| Formula | Symmetry | Case | Theory | Remark | Result | expt. |
|---|---|---|---|---|---|---|
| Li₃Y₂ScS₃Te₃ | P31m | - | PET-MAD-S 1.6 (machine-learned potential) | - | bulk modulus 41 GPa | - |
| Ca₂HgF₆ | Immm | (001)-plane biaxial strain: +2.4%, cell clamped out of plane | GGA-PBEsol | - | calculated smallest direct gap 2.997 eV | - |
| ScRh₂NiB | P4/mmm | - | HSE06 hybrid DFT | - | density of states within about 0.2 eV of the Fermi level 0.038 states/eV per atom | - |
| MgCd₂Zn₂O₅ | R3m | +2% (10-10) biaxial strain | HSE06 hybrid DFT | - | calculated band gap 1.71 eV | - |
| Sr₂AuNi₂ | Immm | - | BEEF-vdW | - | density of states within about 0.2 eV of the Fermi level 0.503 states/eV per atom | - |
| LaNi₂Ga | P6₃/mmc | - | DFT-LDA | - | formation energy -0.53 eV/atom | - |
| LaTaNi₂Ge₂ | P-3m1 | - | GGA-PBEsol | - | phonon-limited resistivity at 300 K 58.3 μΩ cm | - |
| Y₂N | R-3m | at the lattice parameters of In₂N | GGA-PBEsol | - | density of states within about 0.2 eV of the Fermi level 0.989 states/eV per atom | - |
| ordered In₀.₅Al₀.₅Sb | P-4m2 | +1% (001) biaxial strain | PBEsol+SOC | - | energy relative to the unstrained cell 1.323 meV/atom; mean in-plane stress, positive in tension 0.662 GPa | - |
| marcasite-type NiSe₂ | - | - | OFR2 | - | volume 17.5 Å³/atom | NiSe2 (Pa-3): volume = 17.65 Å³/atom (diffraction) |
| MoPt2Ni | P4/mmm | - | LDA+SOC | - | density of states within about 0.2 eV of the Fermi level 1.083 states/eV per atom | - |
| BeZn₂SeTeS | Cm | - | r2SCAN meta-GGA | - | mean electron effective mass 0.18 m_e | - |
| NaLiZn₂I₆ | Cm | - | GGA-PBEsol | doubtful | hole mass (harmonic mean over directions) 0.718 m_e | - |
| Hf₂Ti₂CN₃ | Pmmm | - | PET-MAD-S 1.6 (machine-learned potential) | - | formation energy -1.76 eV/atom | - |
| AgHg₂InSe₄ | I-42m | -3% (001) biaxial strain | GGA-PBEsol | without LO-TO splitting | highest zone-center phonon frequency 205 cm-1 | - |
| TaAlRu₄ | F-43m | - | r2SCAN+rVV10 | - | density of states within about 0.2 eV of the Fermi level 1.070 states/eV per atom | - |
| ordered CdS₀.₆Se₀.₄ | I-4m2 | uniaxial [001] strain of +2% | HSE06 hybrid DFT | - | calculated smallest direct gap 1.693 eV; energy relative to the unstrained cell 0.980 meV/atom; uniaxial stress, positive in tension 0.603 GPa | - |
| VRh₇ | Fm-3m | - | DFT-LDA | - | formation energy -0.19 eV/atom | - |
| Co₂Fe₃ | C2/m | (001)-plane biaxial strain: +2.4%, cell clamped out of plane | PET-OMat-S (machine-learned potential) | - | energy relative to the unstrained cell 17.09 meV/atom; mean in-plane stress, positive in tension 9.535 GPa | - |
| MgRh₅ | R32 | - | r2SCAN+D3(BJ) | - | density of states within about 0.2 eV of the Fermi level 1.348 states/eV per atom | - |
| ordered Mg₀.₆Cd₀.₄O | I4/mmm | - | GGA-PBEsol | - | volume 11.1 Å³/atom | - |
| SrTiPt₂Ga | I-4m2 | - | vdW-DF3-opt1 | - | volume 19.8 Å³/atom | - |
| MgBe₂SeS₂ | Cc | uniaxial [001] strain of -1.2% | HSE06 hybrid DFT | - | calculated band gap 3.66 eV | - |
| RbLaIn₂Cl₆ | R3 | - | mBEEF | doubtful: it includes the strain energy of another functional's geometry | formation energy -1.91 eV/atom | - |
| SrLaPdIn | F-43m | - | HSE12s | - | calculated band gap 0.00 eV | - |
| Cs2KNaOI2 | Immm | -1.2% biaxial strain in the (001) plane | B3LYP+SOC | - | calculated smallest direct gap 3.194 eV | - |
| β1-Cu3Al | Fm-3m | +1% uniaxial strain along [001] | r2SCAN meta-GGA | doubtful: the k-mesh, or the interpolation on it, may be too coarse | energy relative to the unstrained cell 0.383 meV/atom; uniaxial stress, positive in tension 0.638 GPa | - |
| In₃PtSn₈ | Pm-3m | - | SevenNet-l3i5 (machine-learned potential) | - | formation energy -0.02 eV/atom | - |
| Ti₃RuCN₃ | P4mm | - | HISS | - | density of states within about 0.2 eV of the Fermi level 0.147 states/eV per atom | - |
| ZrTaSnSe₆ | P3m1 | - | r2SCAN+rVV10 | - | volume 24.6 Å³/atom | - |
| AlSiO3 | P-31m | - | GGA-PBEsol | - | mean electronic relative permittivity 3.231; long-wavelength refractive index (mean over directions) 1.797; birefringence (extraordinary less ordinary index) -0.019 | - |
| IrInO4 | P21/c | - | GGA-PBEsol | without LO-TO splitting | highest zone-center phonon frequency 706 cm-1 | - |